Simulation summary

At the DFT (r2SCAN) level, tetragonal Ni<sub>3</sub>Al<sub>2</sub> (P4/mmm) shows a density of electronic states g(E) within roughly 0.2 eV on either side of the Fermi level of 0.579 states/eV per atom, a spin polarization ratio near the Fermi energy of -18.99 % and a maximum local spin moment of 0.465 μB.
At the DFT (PBEsol) level, trigonal PtTa<sub>4</sub>C<sub>4</sub>Sn (P3m1) (at 4.5 GPa) shows a density of electronic states g(E) within roughly 0.2 eV on either side of the Fermi level of 0.573 states/eV per atom.
At the DFT (PBEsol) level, monoclinic MgCd<sub>2</sub> (C2/m) ((001) biaxial strain, ε = +1%) shows a density of electronic states g(E) within roughly 0.2 eV on either side of the Fermi level of 0.289 states/eV per atom, a total energy per atom referenced to zero strain of 0.901 meV/atom and a mean biaxial stress (tension positive) of 0.813 GPa.
According to DFT (PBEsol), rock-salt LuBi (Fm-3m) (-0.8% uniaxial strain along [111]) has a density of electronic states g(E) within roughly 0.2 eV on either side of the Fermi level of 0.152 states/eV per atom, an average Fermi velocity of 7.620 10⁵ m/s, a total energy per atom referenced to zero strain of 0.422 meV/atom and a tension-positive uniaxial stress of -0.506 GPa.
According to DFT (PBE), FeTaS2Te2 (P-6m2) has a density of electronic states g(E) within roughly 0.2 eV on either side of the Fermi level of 1.101 states/eV per atom, a spin polarization ratio near the Fermi energy of -10.36 % and a maximum local spin moment of 1.953 μB.
According to DFT (LDA), 1T-TiTe2 (P-3m1) (at 4 GPa) has a density of electronic states g(E) within roughly 0.2 eV on either side of the Fermi level of 0.481 states/eV per atom and an average Fermi velocity of 4.813 10⁵ m/s.
According to DFT (r2SCAN), Ag2AuSn (F-43m) has a density of electronic states g(E) within roughly 0.2 eV on either side of the Fermi level of 0.227 states/eV per atom and an average Fermi velocity of 10.86 10⁵ m/s.
At the revPBE level, a freestanding sheet of TiSe<sub>2</sub> shows a density of electronic states g(E) within roughly 0.2 eV on either side of the Fermi level of 0.301 states/eV per atom.
At the DFT (PBE) level, Pb2ZnTe3 (I4/mmm) (at 1 GPa) (remark: doubtful) shows a density of electronic states g(E) within roughly 0.2 eV on either side of the Fermi level of 0.088 states/eV per atom.
According to DFT (PBEsol), cubic ZrC has a density of electronic states g(E) within roughly 0.2 eV on either side of the Fermi level of 0.154 states/eV per atom and an average Fermi velocity of 5.583 10⁵ m/s.
According to DFT (r2SCAN), monoclinic Hf<sub>3</sub>ZrN<sub>4</sub> (C2/m) (+3% [010] uniaxial strain) has a density of electronic states g(E) within roughly 0.2 eV on either side of the Fermi level of 0.305 states/eV per atom, a total energy per atom referenced to zero strain of 11.36 meV/atom and a tension-positive uniaxial stress of 10.48 GPa.
At the DFT (PBE) level, orthorhombic YCu (Pnma) (fixed YNi cell) shows a density of electronic states g(E) within roughly 0.2 eV on either side of the Fermi level of 0.863 states/eV per atom.
According to r2SCAN+rVV10, monoclinic Ru<sub>4</sub>GeSi<sub>3</sub> (Pm) has a density of electronic states g(E) within roughly 0.2 eV on either side of the Fermi level of 0.640 states/eV per atom.
At the DFT (LDA) level, orthorhombic NbTiO<sub>4</sub> (Cmmm) shows a density of electronic states g(E) within roughly 0.2 eV on either side of the Fermi level of 0.590 states/eV per atom.
At the optB88-vdW level, trigonal TaSnS<sub>3</sub>Se (P3m1) shows a density of electronic states g(E) within roughly 0.2 eV on either side of the Fermi level of 0.359 states/eV per atom.
At the vdW-DF2 level, hexagonal VMoN<sub>2</sub> (P6<sub>3</sub>/mmc) shows a density of electronic states g(E) within roughly 0.2 eV on either side of the Fermi level of 0.297 states/eV per atom.
At the DFT (r2SCAN) level, tetragonal MgSc<sub>2</sub>Ga<sub>2</sub> (P4/mbm) shows a density of electronic states g(E) within roughly 0.2 eV on either side of the Fermi level of 0.627 states/eV per atom.
According to DFT (PBEsol), Ni4GeSi3 (R3) has a density of electronic states g(E) within roughly 0.2 eV on either side of the Fermi level of 0.352 states/eV per atom.
According to DFT (r2SCAN), rock-salt SnSb (Fm-3m) (-2% [111] uniaxial strain) (remark: doubtful: the k-mesh, or the interpolation on it, may be too coarse) has a density of electronic states g(E) within roughly 0.2 eV on either side of the Fermi level of 0.414 states/eV per atom and an average Fermi velocity of 13.83 10⁵ m/s.
At the DFT (PBEsol) level, monoclinic Ni<sub>3</sub>Al<sub>4</sub> (C2/m) (+2.4% (100) biaxial strain, out-of-plane dimension fixed) shows a density of electronic states g(E) within roughly 0.2 eV on either side of the Fermi level of 0.507 states/eV per atom, a total energy per atom referenced to zero strain of 12.01 meV/atom and a mean biaxial stress (tension positive) of 5.613 GPa.
At the LAK level, orthorhombic HfTi<sub>2</sub>TaSi<sub>4</sub> (Pmmm) shows a density of electronic states g(E) within roughly 0.2 eV on either side of the Fermi level of 0.514 states/eV per atom.
At the DFT (PBE) level, orthorhombic AgAu<sub>2</sub> (Cmcm) (fixed PdAu<sub>2</sub> cell) shows a density of electronic states g(E) within roughly 0.2 eV on either side of the Fermi level of 0.287 states/eV per atom.
According to DFT (r2SCAN), a sheet of NbSeTe (-2% biaxial strain in its plane) has a density of electronic states g(E) within roughly 0.2 eV on either side of the Fermi level of 0.934 states/eV per atom, a total energy per atom referenced to zero strain of 9.807 meV/atom and an average in-plane stress (tensile positive) of -2.107 N/m.
According to DFT (PBEsol), MgNi2Si (P63/mmc) has a density of electronic states g(E) within roughly 0.2 eV on either side of the Fermi level of 0.534 states/eV per atom.
According to WC, monoclinic Au<sub>2</sub>Ni<sub>3</sub>Sb<sub>2</sub> (Cm) has a density of electronic states g(E) within roughly 0.2 eV on either side of the Fermi level of 0.583 states/eV per atom.
At the rev-vdW-DF2 level, hexagonal ScBN<sub>2</sub> (P-6m2) (fixed AlBN<sub>2</sub> cell) shows a density of electronic states g(E) within roughly 0.2 eV on either side of the Fermi level of 0.439 states/eV per atom and an average Fermi velocity of 2.557 10⁵ m/s.
According to DFT (PBE), tetragonal Sr<sub>2</sub>TaSnO<sub>6</sub> (P4/mmm) (remark: doubtful) has a density of electronic states g(E) within roughly 0.2 eV on either side of the Fermi level of 0.114 states/eV per atom.
According to DFT (PBEsol), HfTa2Nb2C5 (Cm) (+1.6% biaxial strain in the (001) plane) has a density of electronic states g(E) within roughly 0.2 eV on either side of the Fermi level of 0.323 states/eV per atom and a mean biaxial stress (tension positive) of 10.49 GPa.
According to DFT (PBE), Cu2GeTe3 (Imm2) has a density of electronic states g(E) within roughly 0.2 eV on either side of the Fermi level of 0.177 states/eV per atom.
As measured, CoPd (alloy, Fm-3m) at ambient pressure has an ordered moment of 2 μB (for Co, neutron diffuse scattering). At the DFT (r2SCAN) level, rhombohedral CoPd (R-3m) (at 1.5 GPa) shows a density of electronic states g(E) within roughly 0.2 eV on either side of the Fermi level of 0.988 states/eV per atom, an average Fermi velocity of 3.912 10⁵ m/s, a spin polarization ratio near the Fermi energy of -74.57 % and a maximum local spin moment of 2.059 μB.
At the DFT (PBEsol) level, cubic Ca<sub>2</sub>HgSb (Fm-3m) shows a density of electronic states g(E) within roughly 0.2 eV on either side of the Fermi level of 0.749 states/eV per atom, an average Fermi velocity of 5.678 10⁵ m/s, a G<sub>VRH</sub> of 13.72 GPa, a Hill-averaged Young's modulus of 36.99 GPa, a C<sub>11</sub> of 49.93 GPa and a C<sub>12</sub> of 35.93 GPa.
At the PW91 level, delta2-MoN shows a density of electronic states g(E) within roughly 0.2 eV on either side of the Fermi level of 0.493 states/eV per atom and an average Fermi velocity of 6.770 10⁵ m/s.